First-principles data

rev-vdW-DF2 run on MoS2Te2W (space group P3m1), +1.6% strain along the [1-100] axis, no transverse cell relaxation finished: E_strained − E_unstrained = 2.684 meV atom⁻¹, tension-positive uniaxial stress = 2.614 GPa
PET-OMat-S (machine-learned potential) run on CSi7 (space group Amm2), biaxially strained by -1.2% in the (001) plane finished: mean atomic volume = 17 Å3/atom
SevenNet-l3i5 (machine-learned potential) run on BBiPd6Tl (space group P-6) finished: formation energy = -0.2 eV atom⁻¹
GLLB-SC run on O6SnSr2Ti (space group P4/mmm), pressurized to 4 GPa finished: theoretical lowest direct band-gap energy E_dir = 4.464 eV
GGA-PBE run on ordered Zr0.5Ti0.5O2 (space group Pmn2_1), biaxially strained by -2% in the (001) plane finished: mean atomic volume = 19 Å3/atom
r²SCAN run on antifluorite K2Se, biaxially strained by +1.5% in the (001) plane finished: E_strained − E_unstrained = 1.628 meV atom⁻¹, avg. in-plane stress (+ = tension) = 0.491 GPa
GGA-PBEsol run on 2H-BaMnO3 (space group P63/mmc), at 3 GPa (remark: not the ground state) finished: mean atomic volume = 13 Å3/atom; vs measured: BaMnO3 (P63/mmc) at ambient pressure: volume 13.54 Å³/atom (diffraction)
r²SCAN run on Ti (space group Im-3m) finished: mean atomic volume = 18 Å3/atom; vs measured: volume 17.68 Å³/atom (298 K, diffraction)
PET-OMat-S (machine-learned potential) run on wurtzite AlSb, biaxially strained by -1% in the (10-10) plane finished: mean atomic volume = 30 Å3/atom; vs measured: unstrained AlSb (F-43m): volume 28.86 Å³/atom (diffraction)
r2SCAN+rVV10 run on Sr2PbO4-type Cd2O4Sn (remark: doubtful: it includes the strain energy of another functional's geometry) finished: formation energy = -1.6 eV atom⁻¹
WC run on AsAuCu (space group P4/nmm) finished: density of states within about 0.2 eV of the Fermi energy = 0.358 states/eV per atom
RPBE run on FeLaPtSi2 (space group I-4m2) finished: formation energy = -0.8 eV atom⁻¹